DFT results

When rutile GeO2 (#136) (uniaxially strained by -2% along [110]) is calculated with r2SCAN meta-GGA, the softest optical mode frequency at q = 0 (negative if unstable) is 161.3 1/cm, the average ε∞ is 3.982 and the n∞ (orientational average) is 1.996. Measurements on unstrained GeO2 (P42/mnm) find an electronic permittivity of 4.1 (in the basal plane). Measurements on unstrained GeO2 (tetragonal, rutile, P42/mnm) find a refractive index of 2.05.
When ordered Mg0.5Zn0.5S0.25Te0.75 (#25) (uniaxially strained by +3% along [100], zero transverse strain) is calculated with r2SCAN meta-GGA, the static dielectric constant κ is 10.
When ordered NaAl0.5Ga0.5S2 (#82) is calculated with DFT (PBEsol), the C13 is 31.84 GPa, the C33 is 29.97 GPa, the C44 is 22.02 GPa, the νH is 0.356, the polycrystalline P-wave velocity is 4.507 km/s and the isotropic aggregate VS is 2.131 km/s.
We ran r²SCAN+SOC on Nb3RuCN2 (#44) and found that its calculated band gap is 0.0 eV.
When TaWMo4 (#65) is calculated with HSE06 hybrid DFT (remark: without LO-TO splitting), the highest optical phonon frequency at Γ is 296 1/cm.
When Zr3ZnIn2 (#123) is calculated with r2SCAN meta-GGA, the mean density of states in a window of roughly ±0.4 eV centred on EF is 0.682 states/eV per atom.
We ran DFT (PBEsol) on Ag3AuAl4 (P4/mmm) and found that its softest optical mode frequency at q = 0 (negative if unstable) is 43.28 1/cm.
When NiGeF6 (#148) is calculated with DFT-LDA, the electron effective mass is 4.24 m_0.
We ran DFT (PBEsol) on Mn2HfGeN4 (#8) (remark: not the ground state; doubtful: two programs disagree under PBEsol) and found that its formation energy per atom is -0.1 eV/atom.
We ran r2SCAN meta-GGA on In2AlAsSb2 (#119) ((001) plane strained biaxially by +4.5%) and found that its average volume per atom is 32 Å3/atom.
When ordered Ta0.5Nb0.5W0.5Mo1.5 (#6) (same cell size and shape as TaNbWRu3) is calculated with HSE06 hybrid DFT, the mean density of states in a window of roughly ±0.2 eV centred on EF is 0.402 states/eV per atom.
We ran DFT-LDA on Cd2GeO4 (#12) and found that its electron effective mass is 0.18 m_0. Measurements on Cd2GeO4 (amorphous) find an electron mass of 0.33 m_e.
When ordered In0.75Ga0.25As0.25P0.25Sb0.5 (#8) ((001)-plane biaxial strain: -1.5%, cell clamped out of plane) is calculated with PET-OMAD-S (machine-learned potential), the E(ε) − E(0) is 4.914 meV atom⁻¹ and the mean biaxial stress (tension positive) is -1.882 GPa.
We ran HSE06 hybrid DFT on BaSrLaCa3 (#139) and found that its B0 is 15 GPa.
When P2S3 (#31) is calculated with PET-MAD-S 1.6+D3(BJ) (machine-learned potential), the softest optical mode frequency at q = 0 (negative if unstable) is 50.05 1/cm.
When La2AsTe (#166) ((11-20) plane strained biaxially by +0.5%) is calculated with DFT-LDA, the average volume per atom is 30 Å3/atom.
When Sc2Ru3Ir (#166) is calculated with mBEEF, the calculated band gap is 0.0 eV.
We ran r2SCAN meta-GGA on ordered Cd0.75Hg0.25Se (#215) and found that its calculated band gap is 0.6 eV.
When In6LuScO2 (#225) (same cell size and shape as Y6LuScO2) is calculated with DFT (PBEsol), the mean density of states in a window of roughly ±0.2 eV centred on EF is 0.784 states/eV per atom.
We ran PBEsol+D3(BJ) on BaSrAuBi (#216) and found that its calculated band gap is 0.3 eV.
When ordered MnIn0.5Al0.5 (#123) is calculated with r2SCAN meta-GGA (remark: doubtful; without LO-TO splitting), the highest optical phonon frequency at Γ is 275 1/cm.
We ran DFT-LDA on TaSe2 (#166) and found that its average volume per atom is 21 Å3/atom. Experiment gives TaSe2 (P63/mmc) a volume of 21.75 Å³/atom (diffraction).
When InPOTeSe2 (#1) is calculated with HSE06 hybrid DFT, the softest optical mode frequency at q = 0 (negative if unstable) is 36.93 1/cm.
We ran r2SCAN meta-GGA on BiO2 (#15) (uniaxially strained by -1.6% along [100]) and found that its E(ε) − E(0) is 1.871 meV atom⁻¹ and its longitudinal stress in uniaxial tension (+) or compression (−) is -2.632 GPa.
We ran r2SCAN meta-GGA on K2SnCd2Te4 (#12) and found that its average volume per atom is 35 Å3/atom.
When ordered BaCd2PSb0.5As0.5 (#107) is calculated with DFT (PBEsol), the C11 is 74.44 GPa, the C12 is 25.12 GPa, the C13 is 28.89 GPa, the C33 is 57.82 GPa and the C44 is -3.86 GPa.
When CsNaPH (P3m1) is calculated with optB88-vdW, the calculated minimum direct energy gap is 1.340 eV.
We ran r2SCAN meta-GGA on HfAg2 (#191) and found that its phonon-limited in-plane resistivity ρab at 300 K is 25.22 μΩ-cm, its phonon-limited resistivity along the c axis at 300 K is 14.40 μΩ-cm, its electron-phonon coupling strength λ is 0.480 and its electronic mean free path ℓ at 300 K is 6.233 nm.
We ran r2SCAN meta-GGA on ordered In0.8Ga0.2As0.6Sb0.4 (#160) ((11-20) plane strained biaxially by +1%) and found that its softest optical mode frequency at q = 0 (negative if unstable) is 28.00 1/cm.
When TiNiGa (#189) ((10-10) plane strained biaxially by -0.5%) is calculated with MACE-MPA-0 (machine-learned potential) (remark: without LO-TO splitting), the highest optical phonon frequency at Γ is 245 1/cm.
When RhPt5 (#12) is calculated with HSE06 hybrid DFT (remark: without LO-TO splitting), the highest optical phonon frequency at Γ is 208 1/cm.
We ran PBEsol+D3(BJ) on KAlSeTe (#24) (uniaxially strained by +1.2% along [010]) (remark: doubtful: it relaxed to a cell whose proportions differ from the given one's by over 8%) and found that its E(ε) − E(0) is 0.560 meV atom⁻¹ and its longitudinal stress in uniaxial tension (+) or compression (−) is 0.538 GPa.